Formula & Space group & Case & Functional & Remark & Maximum zone-center phonon frequency (no LO-TO splitting) [1/cm] & observed \\
\hline
CsAg$_{2}$Cl$_{3}$ & Immm & - & SevenNet-l3i5 (machine-learned potential) & without LO-TO splitting & 206 & - \\
Nb$_{8}$AsP$_{7}$ & Cmm2 & - & r2SCAN & without LO-TO splitting & 392 & - \\
TiPtAg & P4/nmm & - & MACE-MPA-0 (machine-learned potential) & without LO-TO splitting & 208 & - \\
HfTaIn$_{4}$ & P4/mmm & biaxially strained by +2% in the (001) plane & PBEsol & without LO-TO splitting & 169 & - \\
SrSnF$_{6}$ & P312 & +5.4% shear, axes [11-20] and [1-100] & r2SCAN+D3(BJ)-ATM & without LO-TO splitting & 591 & - \\
InAlTe$_{3}$ & P2$_{1}$/m & +3.6% shear, axes [010] and [001] & MACE-MPA-0+D3(BJ) (machine-learned potential) & without LO-TO splitting & 353 & - \\
Pt$_{5}$Cd & C2/m & - & PBEsol & without LO-TO splitting & 202 & - \\
SC16 GaAs & - & - & PBEsol & without LO-TO splitting & 248 & GaAs (F-43m): highest zone-centre phonon = 269.1 cm⁻¹ (polycrystal, 295 K, micro-Raman) \\
AuCuGa$_{2}$O$_{4}$ & P-6m2 & 16 GPa & HSE06 & without LO-TO splitting & 825 & - \\
Hg$_{2}$CdSeTe$_{2}$ & Imm2 & 3 GPa & Stillinger-Weber (force field) & without LO-TO splitting & 240 & - \\
Cd4Zn4S7Se & P3m1 & - & r2SCAN & without LO-TO splitting & 339 & - \\
LaAuTe$_{2}$ & Pnnm & - & PBEsol & without LO-TO splitting & 180 & - \\
Ga3AlP3Sb & Amm2 & on the lattice of Ga3AlAs3Sb & PBEsol & without LO-TO splitting & 345 & - \\
AgAuSn$_{8}$ & C222 & - & MACE-MPA-0 (machine-learned potential) & without LO-TO splitting & 127 & - \\
Rh5Zn & P4/mmm & - & SevenNet-0 (machine-learned potential) & without LO-TO splitting & 198 & - \\
Sn$_{5}$GeSi$_{4}$C$_{2}$ & Cm & biaxially strained by -1% in the (001) plane & r2SCAN & without LO-TO splitting & 798 & - \\
CaPtF & R-3m & - & PBEsol & without LO-TO splitting & 319 & - \\
zinc-blende AlAs & - & biaxially strained by -1% in the (111) plane & PBEsol+D4 & without LO-TO splitting & 367 & unstrained AlAs (zinc blende, F-43m): highest zone-centre phonon = 363 cm⁻¹ (Raman) \\
Pb$_{3}$Te$_{4}$ & R-3m & - & rVV10 & without LO-TO splitting & 107 & - \\
LiZrIrGe & F-43m & - & PET-OMat-S (machine-learned potential) & without LO-TO splitting & 382 & - \\
Ir$_{5}$RhSi$_{4}$ & C2/m & - & HSE06 & without LO-TO splitting & 474 & - \\
BiMoN3 & Pmc21 & on the lattice of YMoN3 & HSE06 & without LO-TO splitting & 989 & - \\
KSr$_{2}$NSe & P4/mmm & - & PET-OMAD-S (machine-learned potential) & without LO-TO splitting & 353 & - \\
In2Al3P2Sb3 & R3m & on the lattice of In2Al3As2Sb3 & PET-OMat-S (machine-learned potential) & without LO-TO splitting & 392 & - \\